Simulation summary

formula & symmetry & case & measured & functional & remark & calculated band gap [eV] \\
\hline
defect chalcopyrite ZnGa2Se4 & I-4 & - & band gap 2.2 eV (defect chalcopyrite, 298 K, approximate) & AM05 & - & 1.50 \\
IrNa$_{2}$O$_{3}$ & C2/m, monoclinic & - & band gap 0.34 eV (monoclinic layered honeycomb, single crystal, 130 K, angle-integrated photoemission with in-situ potassium deposition) & PBE+D3 & - & 0.00 \\
cubic Y$_{2}$O$_{3}$ & - & - & band gap 5.6 eV (cubic) & LAK & - & 4.60 \\
pyrochlore La2Hf2O7 & Fd-3m & - & La2Hf2O7 (Fd-3m): band gap 5.6 eV (film, photoconductivity) & PBE0 & - & 6.69 \\
tetragonal MoSrO$_{4}$ & - & at the r²SCAN equilibrium geometry & - & r2SCAN0 & - & 6.31 \\
Mo$_{3}$K$_{2}$O$_{10}$ & C2/c, monoclinic & - & - & r2SCANh & - & 4.66 \\
Cs$_{2}$Sb & Pnma, orthorhombic & - & - & HSE06, corrected for spin-orbit coupling & it relaxed far from the starting structure & 0.54 \\
garnet-type Al$_{2}$Co$_{3}$Si$_{3}$O$_{12}$ & - & - & - & r2SCAN+D4 & - & 2.31 \\
ZnBaP$_{2}$O$_{7}$ & P$\bar{1}$, triclinic & - & - & r2SCAN+rVV10 & - & 5.27 \\
hexagonal GaS & - & geometry from r2SCAN plus rVV10 nonlocal correlation & band gap 2.5 eV & QSGW with the vertex & - & 3.09 \\
BiO$_{4}$I & Pca2$_{1}$, orthorhombic & geometry from r2SCAN plus rVV10 nonlocal correlation & band gap 3.0 eV (powder, UV-vis diffuse reflectance) & HISS & - & 4.14 \\
rocksalt HoN & - & at the r²SCAN equilibrium geometry & HoN (Fm-3m): smallest direct gap 1.48 eV (film, optical spectroscopy) & CAM-B3LYP & 4f levels left out & 3.61 \\
In$_{3}$Ru & P4$_{2}$/mnm, tetragonal & at the r²SCAN equilibrium geometry & - & QSGW & - & 0.34 \\
ZrSe3 & P21/m & on the r2SCAN+rVV10 structure & optical gap 1.2 eV (ZrSe3 type, optical absorption) & r2SCANh & - & 1.10 \\
ZnHoCsTe$_{3}$ & Cmcm, orthorhombic & geometry from r2SCAN plus rVV10 nonlocal correlation & band gap 2.12 eV (orthorhombic, approximate) & an optimally tuned hybrid & 4f levels left out & 2.63 \\
GaMnFe$_{2}$ & Fm$\bar{3}$m, cubic & - & - & HSEsol & - & 0.00 \\
rock-salt LiBr & Fm-3m & - & band gap 7.9 eV & DFT-HSE06 & - & 6.20 \\
FeHoO$_{3}$ perovskite & - & - & optical gap 2.07 eV (taking the gap as direct, at room temperature, from a Tauc plot of absorbance, on a polycrystal) & DFT (LDA) & 4f levels left out & 0.00 \\
FePS$_{3}$ & C2/m, monoclinic & - & - & HSE06+D3 & D3 may have made this false & 2.82 \\
LuLa$_{3}$Se$_{6}$ & Pnnm, orthorhombic & - & band gap 1.26 eV (powder, diffuse reflectance) & LAK & - & 1.09 \\
Tb$_{2}$Ba$_{3}$P$_{4}$S$_{16}$ & Pbcn, orthorhombic & - & - & DFT-HSE06 & 4f levels left out & 3.44 \\
Cs2HgSn3S8 & P212121 & - & band gap 2.72 eV (orthorhombic) & DFT-PBE & - & 1.81 \\
defect chalcopyrite Ga$_{2}$CdS$_{4}$ & I$\bar{4}$, tetragonal & at the r²SCAN equilibrium geometry & band gap 3.44 eV (defect chalcopyrite, 298 K) & PBE0 & - & 3.97 \\
Mn$_{2}$BaAs$_{2}$ & I4/mmm, tetragonal & - & band gap 0.86 eV (single crystal, infrared transmission) & rev-vdW-DF2 & - & 0.00 \\
rock-salt SmTe & Fm-3m & 4f electrons in the valence, on the r2SCAN+U structure & band gap 0.63 eV (cubic, 4f-5d transition) & DFT-HSE06 & - & 0.85 \\
orthorhombic perovskite ZrBaS$_{3}$ & - & - & band gap 1.94 eV (powder) & r2SCANh & - & 1.88 \\
Ag5IO6 & R-3c & on the r2SCAN structure & band gap 1.4 eV (optical) & GLLB-SC & - & 0.52 \\
filled skutterudite Fe$_{4}$CeP$_{12}$ & - & - & band gap 0.13 eV (filled skutterudite, single crystal, fit to activated behaviour) & optB86b-vdW & - & 0.45 \\
CdSiP$_{2}$ & I$\bar{4}$2d, tetragonal & - & band gap 2.2 eV & DFT-HSE06 & - & 2.02 \\
zinc-blende InSb & F-43m & on the r2SCAN+rVV10 structure & band gap 0.18 eV (sphalerite, at Γ) & G0W0 from r2SCAN & - & 0.25 \\
Hg$_{3}$Bi$_{2}$S$_{2}$Cl$_{8}$ & C2/m, monoclinic & geometry from r2SCAN plus rVV10 nonlocal correlation & band gap 3.26 eV (optical measurement) & HSE06 with spin-orbit coupling & - & 3.37 \\
Ba$_{5}$B$_{3}$O$_{9}$F & Pnma, orthorhombic & - & optical gap 5.3 eV (orthorhombic, Sr5(BO3)3F type, single crystal, 300 K, optical absorption) & vdW-DF3-opt2 & - & 4.06 \\